Computed values

| Compound | Symmetry | experiment | Functional | Remark | Result |
|---|---|---|---|---|---|
| kesterite-type SnZnCu₂S₄ | - | volume = 20.02 Å³/atom (293 K, diffraction) | MACE-MPA-0 (machine-learned potential) | - | average volume per atom 20.4 Å3/atom |
| Au₂AgAsS₄ | Pmn2₁, orthorhombic | - | r2SCAN | - | average volume per atom 23.3 Å3/atom |
| Co₂As | I4/mmm, tetragonal | - | r2SCAN | - | modulus of rigidity (Hill average) 89.26 GPa; Young's modulus (Voigt–Reuss–Hill average) 233.2 GPa; polycrystalline Poisson's ratio ν (Hill average) 0.306; vL (polycrystal) 6.145 km/s; isotropic aggregate VS 3.247 km/s; θD from the mean sound velocity 464.4 K |
| CrFe2Ru | I-4m2 | - | PBEsol | doubtful | density 9.636 g/cm³; mean nearest-neighbor separation 2.522 Å; unit cell dimension a 3.588 Å; unit-cell parameter c 7.087 Å; minimum distance from Ru to any other atom 2.522 Å |